{"compound": "Ti3SrBa2O9", "space_group": "#164", "method": "rigid-ion Morse (force field)", "bulk modulus B_0 [GPa]": 164}
{"compound": "Mn2CaPAs", "space_group": "#107", "method": "MACE-MPA-0 (machine-learned potential)", "remark": "doubtful: it relaxed to a cell whose proportions differ from the given one's by over 8%; without LO-TO splitting", "highest optical phonon frequency at Γ [cm^-1]": 342}
{"compound": "SnCdO3", "space_group": "#12", "method": "HSE06@PBE", "computed band gap [eV]": 2.33, "measured": "SnCdO3 (Pnma): optical gap 3.0 eV (at an unstated temperature)"}
{"compound": "ordered Sc0.5Al0.5N", "space_group": "#166", "method": "RPBE", "volume [A^3/atom]": 10.1}
{"compound": "Al2GaLuS6", "space_group": "#146", "method": "r²SCAN+rVV10", "remark": "doubtful: it includes the strain energy of another functional's geometry", "formation enthalpy [eV/atom]": -1.37}
{"compound": "Zr3Hf4C3N4", "space_group": "#107", "method": "PET-OMat-S (machine-learned potential)", "formation enthalpy [eV/atom]": -1.50}
{"compound": "SnPbO3", "space_group": "#38", "method": "PBEsol", "volume [A^3/atom]": 14.2, "measured": "SnPbO3 (Fd-3m): volume 15.39 Å³/atom (diffraction)"}
{"compound": "β-Nb2N", "space_group": "P-31m", "method": "r²SCAN+rVV10", "near-Fermi-level density of states (DOS, window half-width ≈ 0.2 eV) [states/eV per atom]": 0.363}
{"compound": "spinel Al2CdSe4", "method": "LDA", "harmonic average of the effective mass of holes over crystal directions [m0]": 0.565}
{"compound": "Ga2Al2SbAs3", "space_group": "R3m", "system": "+4.5% biaxial strain in the (11-20) plane", "method": "PBEsol", "energy relative to the unstrained structure [meV atom⁻¹]": 38.63, "average in-plane normal stress (+ tensile, − compressive) [GPa]": 5.401}
{"compound": "AlGaSc2N4", "space_group": "#8", "method": "HSE06", "computed band gap [eV]": 2.20}
{"compound": "zinc-blende GeC", "method": "LDA", "volume [A^3/atom]": 11.4}